Calculated properties

the B<sub>3</sub>AlN<sub>4</sub> (11-20) surface (No. 156) (5.4 Å slab) was studied in LDA, where its ionization energy equals 5.81 eV.
Within PBE, the In<sub>4</sub>NPAs<sub>2</sub> (010) surface (No. 8) (4.1 Å slab) is found to have a calculated minimum vertical band gap of 1.661 eV.
Within optB88-vdW, monoclinic InGaAl5PAs6 (Cm) is found to have a V/N of 23.9 Å³/atom.
Hf<sub>2</sub>Ni<sub>2</sub>Al (No. 127) was studied in PBE, where its density of states within about 0.4 eV of the Fermi energy equals 0.626 states/eV per atom.
Within HSE06, the ScCu<sub>2</sub>InO<sub>4</sub> (010) surface (No. 12) (4.8 Å slab) is found to have an electron affinity (EA) of 3.10 eV.
When bulk Fe (Im-3m) is measured, the band gap is 0 eV (a metal, no gap). Within r2SCAN, the iron (111) surface (No. 225) (7.9 Å slab) (remark: doubtful) is found to have a calculated E<sub>g</sub> of 0.00 eV.
Within MACE-MPA-0 (machine-learned potential), S substituting for N (site 1 of 3) in Hf<sub>3</sub>CN<sub>2</sub> (No. 10) (substituted fraction x = 1/8) is found to have a substitutional energy of 2.36 eV.
Pb substituting for Li in Li<sub>2</sub>CuP (No. 194) (substituted fraction x = 1/16) was studied in PET-OMAD-S (machine-learned potential), where its substitutional energy equals 2.72 eV.
ScGeBiTe<sub>4</sub> (No. 160) was studied in rev-vdW-DF2, where its CBM effective mass equals 0.50 m0.
Within revPBE, MnCo<sub>3</sub>Pt<sub>2</sub>Ni<sub>2</sub> (No. 12) (remark: doubtful: it includes the strain energy of another functional's geometry) is found to have an alloy formation enthalpy from the Cmmm parent compounds Co<sub>2</sub>PtNi and Mn<sub>2</sub>PtNi of -12.70 meV per atom.
The (11-20) surface of Pb5SSe2Te2 (R3m) (8.8 Å film) was studied in PW91, where its electron affinity (EA) equals 3.60 eV.
Within r2SCAN, a neutral Sc-on-Ga antisite in ScAl2GaO6 (R3) (40-atom cell) is found to have an avg. 1NN radial relaxation around the defect (+ outward, − inward) of 0.065 Å and a largest displacement of a host atom of 0.094 Å.